When a neutral arsenic self-interstitial in Ba₄As₂ClI (P2/m) (32 atoms per supercell, pure elements as reference) is calculated with DFT (PBEsol), the formation energy E_f is 1.07 eV.
When an iodine dopant on a tellurium site (next to 2 Bi, 3 In and 1 Sb) in In₂BiSbTe₄ (P2/m) (on 1 of 16 sublattice sites) is calculated with rev-vdW-DF2 (remark: doubtful: it includes the strain energy of another functional's geometry), the substitution energy is -0.14 eV.
When the neutral platinum vacancy (site 1 of 4) in HfMoPt₄Si₆ (Pm) (24-site supercell) is calculated with HSE06 hybrid DFT, the average DOS within approximately ±0.4 eV of the Fermi level is 0.221 states/eV per atom.
We ran SOGGA11 on Ba2In7Al (P-4m2) and found that its average DOS within approximately ±0.4 eV of the Fermi level is 0.291 states/eV per atom.
We ran r2SCAN meta-GGA on the neutral hydrogen interstitial in CrPt₆Au (P4/mmm) (32-site supercell) and found that its average DOS within approximately ±0.4 eV of the Fermi level is 1.003 states/eV per atom, its spin polarization near the Fermi level is 26.74 %, its total spin moment per cell is 11.18 μB and its largest local magnetic moment (spin contribution) is 2.927 μB.
We ran SOGGA on a two-dimensional (2D) nanosheet of NpSeO₅ and found that its electron affinity χ is 5.43 eV.
We ran HSE06 hybrid DFT on SnGeS₄ (I4̄) and found that its volume per atom is 26.9 A^3/atom.
We ran r2SCAN meta-GGA on the (112̄0) surface plane of GaAlP₂ (R3̄m) (thickness t = 3.8 Å) and found that its valence band maximum below the vacuum level is 5.25 eV.
We ran r2SCAN meta-GGA on Ag substituting for Au (next to 6 Au, 6 La and 2 Sr) in SrLa5Au6 (C2/m) (1 in 18) and found that its substitution energy is 1.15 eV.
We ran DFT (PBEsol) on the neutral strontium vacancy (site 1 of 2) in Sr₃HfV₂O₉ (P3̄m1) (30 atoms per supercell, pure elements as reference) and found that its formation energy E_f is 5.35 eV.
We ran HSE06 hybrid DFT on a neutral selenium self-interstitial in Pd₃Se₂ (R32) (in the palladium-rich limit, using a cell of 45 atoms) (remark: doubtful: it includes the strain energy of another functional's geometry) and found that its formation energy E_f is 2.97 eV.
We ran PET-MAD-S 1.6 (machine-learned potential) on CaPt₂Ga₂ (P4/nmm) (remark: without LO-TO splitting) and found that its highest Γ-point phonon frequency is 225 cm-1.
When a mercury dopant on a silver site (site 2 of 2) in Sc₃PdAg₃O₈ (C2/m) (on 1 of 6 sublattice sites) is calculated with vdW-DF2 (remark: doubtful: it includes the strain energy of another functional's geometry), the substitution energy is 0.01 eV.
When the (010) surface plane of Pd₃Sb₂ (Ibam) (thickness t = 16.3 Å) is calculated with r2SCAN meta-GGA, the average distance from each atom to its closest neighbor is 2.646 Å, the film thickness t from the outermost nuclear positions is 14.21 Å and the smallest interatomic separation is 2.624 Å.
We ran HSE06 hybrid DFT on the (112̄0) surface plane of CaRu₂O₆ (P3̄1m) (thickness t = 10.4 Å) and found that its calculated bandgap is 0.52 eV.
When the (112̄0) surface plane of Ru (ruthenium) (R3̄m) (thickness t = 6.7 Å) is calculated with r2SCAN meta-GGA, the average distance from each atom to its closest neighbor is 2.561 Å, the film thickness t from the outermost nuclear positions is 5.197 Å and the smallest interatomic separation is 2.525 Å.
We ran r2SCAN meta-GGA on RhCoZnAl (F4̄3m) and found that its unit-cell parameter a is 5.826 Å.
We ran r2SCAN meta-GGA on Sc₄FeRh₃ (I4/mmm) and found that its bulk elastic modulus is 144 GPa.
When PtPd₈As₂ (C2/m) is calculated with DFT-LDA (remark: doubtful: it includes the strain energy of another functional's geometry), the ΔEf is -0.18 eV/atom.
We ran HSE06+D3(BJ) on GaS (R-3m) and found that its calculated largest gap near EF is 2.447 eV and its calculated HOMO-LUMO gap is 2.447 eV. Experiment gives GaS (3-layer polytype, R-3m) a band gap of 2.55 eV (film, room-temperature photoluminescence).
We ran DFT-LDA on the (010) surface plane of BiAsS₃ (Pnma) (thickness t = 7.5 Å) and found that its surface energy σ is 0.54 J m⁻².
We ran r2SCAN meta-GGA on a cobalt dopant on an iron site in Zr₃FeN (Cmcm) (on 1 of 6 sublattice sites) (remark: doubtful) and found that its largest local magnetic moment (spin contribution) is 1.858 μB.
When a gold dopant on a magnesium site (4-fold site) in Mg₆YAg₄ (P6̄m2) (on 1 of 18 sublattice sites) is calculated with DFT (PBEsol), the substitution energy is -0.56 eV.
We ran HSE06+D3 on CaCdI₄ (C2/m) and found that its volume per atom is 39.7 A^3/atom.